## Sc2O2Te (I4/mmm)
SevenNet-0 (machine-learned potential) results
remark: without LO-TO splitting
maximum zone-center phonon frequency (no LO-TO splitting): 452 cm-1

## WS2 (tungsten sulfide), two-dimensional (2D) nanosheet
GGA-PBE results
remark: without LO-TO splitting
maximum zone-center phonon frequency (no LO-TO splitting): 426 cm-1

## CdGeTi2O6 (No. 146)
r²SCAN results
remark: without LO-TO splitting
maximum zone-center phonon frequency (no LO-TO splitting): 699 cm-1

## Sn5Ge7 (tin germanide) (No. 8)
MACE-MPA-0 (machine-learned potential) results
remark: without LO-TO splitting
maximum zone-center phonon frequency (no LO-TO splitting): 235 cm-1

## B2CS (No. 160), under an applied pressure of 1.5 GPa
GGA-PBEsol results
remark: without LO-TO splitting
maximum zone-center phonon frequency (no LO-TO splitting): 1042 cm-1

## AuHg (P63/mmc)
GGA-PBE results
remark: without LO-TO splitting
maximum zone-center phonon frequency (no LO-TO splitting): 157 cm-1

## TiO2 (titanium oxide) (No. 137)
r2SCAN+SOC results
remark: without LO-TO splitting
maximum zone-center phonon frequency (no LO-TO splitting): 671 cm-1
measured: TiO2 (rutile, P42/mnm): highest zone-centre phonon = 826 cm⁻¹ (Raman)

## Al2TaNbO8 (aluminum tantalum niobium oxide) (No. 30)
MACE-MPA-0 (machine-learned potential) results
remark: without LO-TO splitting
maximum zone-center phonon frequency (no LO-TO splitting): 798 cm-1